First-principles data

[DFT (r2SCAN)] tetragonal SiS2 (space group I-42d), +1.6% biaxial strain in the (001) plane: volume = 22.6 Å^3/atom; vs expt.: unstrained SiS2 (I-42d): volume 21.34 Å³/atom (diffraction)
[BEEF-vdW] Pt3S5Te (space group Cm), uniaxial [010] strain of -1.5% (remark: doubtful: it relaxed to a cell whose proportions differ from the given one's by over 8%): volume = 22.5 Å^3/atom
[r²SCAN+rVV10] NiPd2Ti (space group P4/mmm), at 9 gigapascals: volume = 13.0 Å^3/atom
[DFT (PBEsol)] O6P2Ra (space group P-31m): volume = 12.1 Å^3/atom
[MS1] Cd2YSi2 (space group I4/mmm): volume = 20.6 Å^3/atom
[PET-OMAD-S (machine-learned potential)] GeSi2Sn (space group Cc): volume = 23.8 Å^3/atom
[MACE-MPA-0 (machine-learned potential)] Fe2NiPt5 (space group I4/mmm), -3.6% biaxial strain parallel to (001): volume = 14.0 Å^3/atom
[BLYP] BHf5N4 (space group I4/m), at 6 gigapascals: volume = 12.3 Å^3/atom